Benchmark for C6H18Cl2N18NiO4 (P3)

Volume. Calculations give 9.05 Å³/atom with r2SCAN+rVV10. In the lab it is 9.35 Å³/atom (298 K, diffraction).